Calculated properties

1. Ta-Ga compound Ta2Ga (No. 194): HSEsol+SOC calculated energy gap 0.0 eV
2. cubic perovskite CsHgF3, (111)-plane biaxial strain: -1.2%: LDA E(ε) − E(0) 1.150 meV atom⁻¹, average in-plane stress (σxx + σyy)/2 (tensile > 0) -0.732 GPa
3. zinc-blende SiGe (F-43m): HSE06 calculated energy gap 1.2 eV; vs expt.: Si0.5Ge0.5 (alloy, amorphous): optical gap 1.43 eV (film, hydrogenated a-Si,Ge:H, about 50 at.% Ge, magnetron sputtered, Tauc plot)
4. La-Au-Pb compound LaAuPb (No. 186): PBEsol frequency of the lowest Γ-point optical mode (negative values denote imaginary frequencies) 56.03 cm-1
5. Mg4IrCuSn2 (P-6m2): rVV10 average volume per atom 20 Å³/atom
6. HfZr3Ge2N2 (P3m1): mBEEF density of states N(E) averaged over approximately EF ± 0.2 eV 0.376 states/eV per atom
7. Sr-Zn-In compound Sr4ZnIn (No. 123), ε_[001] = +2.4%, uniaxial: LDA frequency of the lowest Γ-point optical mode (negative values denote imaginary frequencies) 44.45 cm-1
8. Li-Cu-Ni compound Li2Cu3Ni3 (No. 69): TM average volume per atom 11 Å³/atom
9. AgSnSb (F-43m), +2.25% uniaxial strain along [001], other dimensions held: LDA (remark: without LO-TO splitting) highest-frequency Γ mode without LO–TO splitting 111 cm-1
10. ordered ZnS0.4Se0.2Te0.4 (No. 8): r²SCAN+rVV10 electron effective mass 0.14 m_0
11. ordered Ga0.75Al0.25P0.5Sb0.5 (No. 38): PBEsol E_form -0.2 eV/atom
12. V-Rh-Zn compound VRhZn (No. 129), -3% biaxial (001) strain at constant perpendicular cell length: r2SCAN E(ε) − E(0) 36.81 meV atom⁻¹, average in-plane stress (σxx + σyy)/2 (tensile > 0) -15.77 GPa
13. ordered Hf0.5Zr1.5Cu (No. 99): HSE06 E_form -0.1 eV/atom
14. LaYMn2Ru2P4 (No. 21): SCAN density of states N(E) averaged over approximately EF ± 0.2 eV 0.492 states/eV per atom
15. zinc monoselenide, ε_[110] = +1.5%, uniaxial: CHGNet 0.3.0 (machine-learned potential) average volume per atom 24 Å³/atom; vs expt.: unstrained ZnSe (F-43m): volume 22.76 Å³/atom (diffraction)
16. CaF2 (Fm-3m): PET-OMAD-S (machine-learned potential) average volume per atom 13 Å³/atom; vs expt.: volume 13.59 Å³/atom (diffraction)
17. BeO (P42/mnm), +1.2% biaxial strain in the (100) plane: r2SCAN E(ε) − E(0) 2.541 meV atom⁻¹, average in-plane stress (σxx + σyy)/2 (tensile > 0) 5.120 GPa
18. V2Al (I4/mmm): PBEsol B0 160 GPa
19. Ta-Rh-Cu compound TaRh2Cu (No. 123): r2SCAN E_form -0.5 eV/atom
20. Mn-Pb compound Mn3Pb (No. 194): HSE06 (remark: doubtful) average volume per atom 20 Å³/atom
21. ordered Cs0.5Rb0.5SrAs (No. 99): LDA calculated energy gap 0.8 eV
22. 1T-HfSe2 (P-3m1), +5.4% shear strain between [1-100] and [11-20]: rev-vdW-DF2 E(ε) − E(0) 10.81 meV atom⁻¹, shear stress σs 2.560 GPa
23. pyrite-type platinum diarsenide: HSE06 calculated energy gap 0.7 eV; vs expt.: band gap 0.5 eV (ceramic, thermal gap, approximate, resistivity vs temperature)
24. Sb2O2Se (No. 139): SCAN (remark: doubtful: it includes the strain energy of another functional's geometry) E_form -0.9 eV/atom
25. Ti-V-Ga compound TiV6Ga (No. 38): PET-OMat-S (machine-learned potential) (remark: without LO-TO splitting) highest-frequency Γ mode without LO–TO splitting 289 cm-1
26. MgNi2AsP (No. 42): LDA density of states N(E) averaged over approximately EF ± 0.4 eV 0.437 states/eV per atom
27. Ta-Fe-Co-Ni compound Ta2FeCoNi4 (No. 65): EAM (force field) average volume per atom 12 Å³/atom
28. WVC (tungsten vanadium carbide) (No. 164): r2SCAN ρ_calc 11.72 g/cm3, average nearest-neighbor distance 2.051 Å, length of lattice vector a 2.975 Å, unit cell dimension c 9.128 Å, mean distance between the vanadium site and the 3 closest atoms 2.016 Å
29. kesterite copper zinc tin selenide: PBEsol average volume per atom 23 Å³/atom; vs expt.: Cu2ZnSnSe4 (I-42m): volume 22.93 Å³/atom (diffraction)
30. Cs2CaI4 (cesium calcium iodide) (No. 139), (001)-plane biaxial strain: +1.6%: r2SCAN (remark: without LO-TO splitting) highest-frequency Γ mode without LO–TO splitting 171 cm-1
31. Y-Ni-Ag compound Y2NiAg (No. 38): PBEsol+DMFT long-time d-shell moment in the paramagnet (maximum over sites) 0.044 μB, maximum short-time (τ = 0) d-shell moment 0.997 μB, effective mass enhancement 1.068
32. muriate of potash: LDA C44 6.36 GPa, Poisson's ratio (Voigt–Reuss–Hill average) 0.293, isotropic aggregate VP 4.276 km/s, polycrystalline transverse sound velocity 2.315 km/s, elastic-constant Debye temperature TD 252.8 K; vs expt.: C44 6.27 GPa (single crystal, 298 K, adiabatic), Poisson's ratio 0.278 (rock salt, 295 K, Hill average from single-crystal elastic constants, ultrasonic pulse), longitudinal speed of sound 3.946 km/s (rock salt, 298 K, Hill average from single-crystal elastic constants, ultrasonic pulse), transverse speed of sound 2.18 km/s (sylvite, isotropic polycrystal average), Debye temperature 230 K (low-temperature value)